HSE06 run on SrMoS₄ (I4₁/amd) finished: a-axis lattice constant = 9.606 Å, c = 7.628 Å, ρ = 2.942 g cm⁻³, mean nearest-neighbour distance = 2.319 Å, min. Mo–1NN distance = 2.169 Å, longest Mo–X distance (X = first-shell neighbor) = 2.169 Å
HSE06+D3 run on C₆H₁₄N₂ (P2₁/c), ε_biax = +1.5% in the (001) plane finished: a-axis lattice constant = 5.816 Å, lattice parameter b = 10.96 Å, c = 5.409 Å, ρ = 1.113 g cm⁻³, mean nearest-neighbour distance = 1.128 Å, min. C–1NN distance = 1.091 Å
HSE06 run on CsO₂Cl (Cmcm), ε_biax = +1.5% in the (100) plane finished: a-axis lattice constant = 6.526 Å, lattice parameter b = 7.012 Å, c = 8.610 Å, ρ = 3.377 g cm⁻³, mean nearest-neighbour distance = 1.957 Å, min. Cs–1NN distance = 3.174 Å
rev-vdW-DF2 run on TaCoTe2 (P21/c), at 6 GPa finished: a-axis lattice constant = 7.837 Å, lattice parameter b = 6.106 Å, c = 7.612 Å, ρ = 10.16 g cm⁻³, mean nearest-neighbour distance = 2.518 Å; vs measured: TaCoTe2 (P21/c): a = 8.152, b = 6.265, c = 7.795 Å (298 K, powder X-ray diffraction, on the paper's own axes)
PBEsol run on V3WSi2C6 (P3m1), P3m1 order with 17% unlike pairs finished: a-axis lattice constant = 3.114 Å, c = 15.97 Å, ρ = 5.757 g cm⁻³, mean nearest-neighbour distance = 1.916 Å
PBEsol run on BiInSb₂Te₆ (C2), Imm2 site ordering, fraction of unlike pairs = 67% finished: a-axis lattice constant = 7.584 Å, lattice parameter b = 22.51 Å, c = 4.420 Å, ρ = 7.114 g cm⁻³, mean nearest-neighbour distance = 3.088 Å
r2SCAN run on TiSiGe (Amm2), ε_biax = +1.5% in the (010) plane finished: a-axis lattice constant = 3.668 Å, lattice parameter b = 3.559 Å, c = 14.20 Å, ρ = 5.324 g cm⁻³, mean nearest-neighbour distance = 2.557 Å, min. Ge–1NN distance = 2.473 Å
r2SCAN+D3(BJ) run on Zr3S3Se2Te (P3m1), -1.6% biaxial strain in the (0001) plane finished: a-axis lattice constant = 3.690 Å, c = 18.54 Å, ρ = 4.979 g cm⁻³, mean nearest-neighbour distance = 2.630 Å, min. Se–1NN distance = 2.644 Å, longest Se–X distance (X = first-shell neighbor) = 2.687 Å
r2SCAN run on TiPt3Au2 (Cmmm) finished: a-axis lattice constant = 4.017 Å, lattice parameter b = 12.14 Å, c = 3.903 Å, ρ = 17.92 g cm⁻³, mean nearest-neighbour distance = 2.760 Å
PBEsol run on Ni₇Cu₂ (P3̄1m), at 4 GPa finished: a-axis lattice constant = 4.237 Å, c = 6.005 Å, ρ = 9.567 g cm⁻³, mean nearest-neighbour distance = 2.431 Å, min. Ni–1NN distance = 2.424 Å, longest Ni–X distance (X = first-shell neighbor) = 2.463 Å
r2SCAN run on ordered Ge₀.₅Si₃.₅C (Imm2) finished: a-axis lattice constant = 3.501 Å, lattice parameter b = 18.22 Å, c = 4.945 Å, ρ = 3.087 g cm⁻³, mean nearest-neighbour distance = 2.081 Å, min. Ge–1NN distance = 2.306 Å
r2SCAN run on ZrTa₂Fe₃ (P4/mmm), non-spin-polarized finished: a-axis lattice constant = 3.002 Å, c = 9.767 Å, ρ = 11.71 g cm⁻³, mean nearest-neighbour distance = 2.599 Å
r2SCAN+rVV10 run on Ta₂MoS₄Se₂ (P6̄m2), ε_biax = -1.5% in the (0001) plane finished: a-axis lattice constant = 3.271 Å, c = 19.41 Å, ρ = 6.868 g cm⁻³, mean nearest-neighbour distance = 2.479 Å, min. S–1NN distance = 2.456 Å, longest S–X distance (X = first-shell neighbor) = 2.458 Å
HSE06 run on Bi₂Si₂O₇ (C2/m) finished: a-axis lattice constant = 7.069 Å, lattice parameter b = 9.347 Å, c = 4.716 Å, ρ = 6.349 g cm⁻³, mean nearest-neighbour distance = 1.749 Å, conventional unit-cell parameter β = 100.3 deg
r2SCAN run on CdHfF₆ (P4/mmm), ε_biax = -2.25% in the (001) plane finished: a-axis lattice constant = 4.095 Å, c = 8.933 Å, ρ = 4.488 g cm⁻³, mean nearest-neighbour distance = 1.996 Å, longest F–X distance (X = first-shell neighbor) = 2.048 Å
r2SCAN+D3(BJ) run on C₁₄H₁₂F₁₂I₂N₂ (P1̄), at 2 GPa finished: a-axis lattice constant = 4.896 Å, lattice parameter b = 9.202 Å, c = 10.20 Å, ρ = 2.636 g cm⁻³, mean nearest-neighbour distance = 1.256 Å, min. I–1NN distance = 2.161 Å; vs measured: C14H12F12I2N2 (P-1): a = 5.241, b = 9.739, c = 10.387 Å (single crystal, 90 K, single-crystal XRD, on the paper's own axes)